Calculated properties

compound  space group  case  method  calculated bandgap energy [eV]  experimental value
monoclinic Cd$_5$HgSe$_2$Te$_4$  C2  -  r2SCAN  0.72  -
monoclinic strontium palladium oxide SrPdO$_3$  C2/m  +2% biaxial strain in the (010) plane, other dimensions held  PBEsol  1.29  -
rhombohedral cesium strontium phosphide CsSrP  R-3m  -  LDA  0.00  -
tetragonal intermetallic Sr$_2$Cu  I4/mcm  on the lattice of Sr2Au  PBEsol  0.00  -
tetragonal ordered BeSe$_{0.5}$Te$_{0.5}$  I-42d  +2.25% biaxial strain in the (100) plane  B3PW91  3.23  -
tetragonal intermetallic Ru$_2$CuAl$_3$  P4/mmm  -  BEEF-vdW  0.00  -
monoclinic Fr$_2$Tl$_2$IBr$_3$  Pm  -  PBEsol  2.80  -
CuAu-ordered copper aluminum diselenide  P-4m2  -0.8% uniaxial strain along [110]  GW (G0W0@HSE06)  2.36  unstrained CuAlSe2 (I-42d): band gap 2.67 eV (295 K)
tetragonal Cu$_2$ZnGeTe$_4$  I-42m  -  PBEsol  0.00  -
rhombohedral InS (indium monosulfide)  R-3m  -1% biaxial strain in the (0001) plane  optB88-vdW  0.86  unstrained InS (Pnnm): band gap 1.9 eV (single crystal, 300 K, optical measurements)
cubic intermetallic Mn$_2$CoGa  F-43m  +2.4% biaxial strain in the (111) plane  WC  0.00  unstrained Mn2CoGa (F-43m): band gap 0 eV (metallic, no gap)
hexagonal intermetallic YPd$_2$Al$_3$  P6/mmm  -1.5% biaxial strain in the (10-10) plane  HSE06  0.00  -